Calculated properties

With r2SCAN, we obtain for NiRh2ZrO6 in R3 a magnetic moment per atom of 0.20 μB/atom.
With r2SCAN, we obtain for SrHgO2 in R-3m a volume per atom of 20.2 Å^3/atom. When SrHgO2 (P3221) is measured, the volume is 20.14 Å³/atom (diffraction).
Calculations on Cs2GeSbOS3I in P2_1 with r2SCAN+rVV10 yield a calculated minimum direct energy gap of 3.04 eV.
With r2SCAN+rVV10, we obtain for Ir2GeTe in Pmc2_1 a density of 13.78 g/cm^3, an energy above the convex hull of competing phases of 266 meV atom⁻¹, a cohesive energy (E_coh) of 5.47 eV atom⁻¹ and a total DOS at the Fermi energy of 0.46 per eV per atom.
Calculations on ZnPbP8 in P21/m with r2SCAN yield a density of 4.04 g/cm^3, an energy above the convex hull of competing phases of 55 meV atom⁻¹ and a cohesive energy (E_coh) of 3.22 eV atom⁻¹.
Calculations on CsRbMgGeTe4 in C2 with r2SCAN+rVV10 yield a max. AOFM for longitudinal acoustic waves of 733.25 10⁻¹⁵ s³/kg, a max. Brillouin FOM (n⁷p²/ρv) of 4246 10⁻⁹ m² s/kg, a pressure dependence of the mean index of refraction d⟨n⟩/dP of 125.72 10⁻³ per GPa and a maximum stress-optic coefficient of 101.19 per TPa.
Calculations on ZnFe2S3 in Cmc2_1 with r2SCAN yield a largest site-resolved magnetic moment of 3.18 Bohr magnetons, a μ0M of 0.00 T and a ferromagnetic stabilization energy relative to the lowest competing magnetic order of -144 meV per magnetic atom.
With r2SCAN, we obtain for Pd2B2O5 in Pmma a density of 3.95 g/cm^3, an energy above the convex hull of competing phases of 218 meV atom⁻¹ and a cohesive energy (E_coh) of 5.33 eV atom⁻¹.
With HSE06, we obtain for ordered InAs0.5P0.5 in Pmn2_1 a calculated minimum direct energy gap of 0.80 eV, a density of 5.15 g/cm^3 and an energy above the convex hull of competing phases of 5 meV atom⁻¹.
Calculations on Ba5SnBr4 in I4/m (start: r²SCAN) with G0W0 from r2SCAN yield a G0W0 quasiparticle weight at the Fermi level (r2SCAN starting point) of 0.65, a quasiparticle band narrowing at the Fermi energy (G₀W₀ on top of r²SCAN) of 2 % and an occupied bandwidth from G₀W₀ on top of r²SCAN of 1.85 eV.
With r2SCAN, we obtain for the (21-31) facet of MgZnSiO4 in R3 a surface formation energy of 1.19 J/m^2.
With r2SCAN, we obtain for Mg3Nb2N5 in C2/m a volume per atom of 10.3 Å^3/atom.